At the LDA level, ZrSi₃O₈ (#65) shows a bulk modulus of 278 GPa.
At the GGA-PBE level, CaPbRu₂O₆ (#121) (remark: doubtful) shows a volume of 12.1 Å³ per atom.
At the GGA-PBEsol level, GaAl₃O₆ (#148) ([112̄0] axis strained by +2%, remaining dimensions unchanged) shows an electron effective mass of 0.34 electron masses.
According to GGA-PBE, Li₂MnCoAs₂ (#115) (uniaxial strain ∥ [100]: +1.6%) (remark: doubtful) has a lattice constant c of 6.198 Å, a density of 5.059 g/cm³, a mean distance to the nearest neighbour of 2.488 Å, a shortest distance from Li to its first shell of neighbours of 2.680 Å, a longest distance from Li to its first shell of neighbours of 2.845 Å and a mean transverse strain of -0.330 %.
At the GGA-PBEsol level, a 2D sheet of Pt₄Tl₂Bi₃Br₃ (using the Pt₄Tl₂Bi₃I₃ cell parameters) shows a calculated band gap of 1.15 eV.
At the HSE06@PBE level, GaBNP (#187) (+1% isotropic strain within the (0001) plane) shows a calculated smallest direct gap of 1.380 eV.
At the GGA-PBE level, open-framework Si (Si24) (Cmcm) (-3% biaxial strain in the (100) plane) (remark: doubtful: the gap is so narrow that the bands may be inverted) shows an electron effective mass of 0.29 electron masses. In the lab, unstrained Si (phase not stated) shows an electron mass of 0.19 m_e (light electrons (smaller of two masses)).
According to vdW-DF-C09, BaSrHf₂O₆ (#44) (at 10 gigapascals) has a volume of 13.3 Å³ per atom.
According to GGA-PBEsol, AgAuCuIn (#156) has a density of 11.89 g/cm³, a mean distance to the nearest neighbour of 2.739 Å, a lattice constant a of 2.953 Å, a lattice constant c of 8.937 Å and a mean distance from the In site to its 12 nearest neighbours of 2.899 Å.
According to GGA-PBEsol, SrCaMn₂O₅ (#47) has a formation energy of -2.31 eV per atom.
According to rev-vdW-DF2, VSn₂S₆ (#164) has a formation energy of -0.61 eV per atom.
According to GGA-PBEsol, ZrWN₂ (#156) (remark: doubtful: it includes the strain energy of another functional's geometry) has a formation energy of -1.16 eV per atom.
At the AM05 level, Ge3Si3N8 (R3) (+3% shear strain between [0001] and [11-20]) shows an electron effective mass of 0.40 electron masses.
According to GGA-PBEsol, SrS2 (I4/mcm) has an elastic constant C33 of 94.42 GPa, an elastic constant C44 of 29.70 GPa, a Poisson's ratio (Hill average) of 0.260, a longitudinal speed of sound in a polycrystal of 5.135 km/s, a transverse speed of sound in a polycrystal of 2.923 km/s and an elastic Debye temperature of 339.6 K.
At the vdW-DF level, BaPdNiAs₂ (#119) (+1% isotropic strain within the (110) plane) shows a density of states within about 0.2 eV of the Fermi level of 0.779 states/eV per atom, an energy relative to the unstrained cell of 1.218 meV/atom and a mean in-plane stress, positive in tension of 0.597 GPa.
At the rev-vdW-DF2 level, NiN₆H₁₂O₄ (#12) (uniaxial strain ∥ [010]: +1.2%) shows a calculated band gap of 0.95 eV.
According to revTPSS, cobalt ferrite (#227) (at 5 gigapascals) has a magnetic moment of 0.71 μB per atom. When CoFe2O4 (spinel, Fd-3m) at ambient pressure is measured, the saturation moment per atom is 0.529 μB.
According to GW (G₀W₀@PBE), rock-salt calcium telluride (#225) has a calculated band gap of 2.81 eV. Experiment gives it an optical gap of 4.1 eV.
At the GGA-PBE level, KNiO₂ (#122) shows a magnetic moment of 0.00 μB per atom.
At the LAK level, Ir2Ag2AlAs (P4mm) shows a formation energy of -0.26 eV per atom.
At the PET-OMat-S (machine-learned potential) level, InGa₂As₂Bi (#156) shows an elastic constant C44 of 18.71 GPa.
At the PBE+D3(BJ) level, Se (P3121) (-0.8% biaxial strain in the (0001) plane) shows a volume of 24.2 Å³ per atom. Measurements on unstrained Se (P3221) find a volume of 27.10 Å³/atom (diffraction).
At the GGA-PBE level, Sr₂TiOsS₆ (#87) shows a formation energy of -1.14 eV per atom.
At the GGA-PBEsol level, lanthanum titanium trioxide (#156) shows a density of 6.069 g/cm³, a mean distance to the nearest neighbour of 2.148 Å, a lattice constant a of 3.627 Å, a lattice constant c of 5.637 Å and a mean distance from the Ti site to its 4 nearest neighbours of 2.061 Å.